Computed values

HfNi$_{3}$ (No. 221)
functional: LDA
formation energy from the elements: -0.56 eV/atom
expt.: HfNi3 (P63/mmc): formation enthalpy = -200 kJ/mol

MgInAlSe$_{4}$ (No. 82), (110) in-plane biaxial strain of +1.5%
functional: r2SCAN
unit-cell parameter c: 11.11 Å
volumetric mass density: 4.082 g/cc
average nearest-neighbor distance ⟨d$_{NN}$⟩: 2.458 Å
minimum first-shell distance around In: 2.606 Å
longest In bond length in the first coordination shell: 2.616 Å
lattice strain Δd/d$_{0}$ of the (110) planes: -1.059 %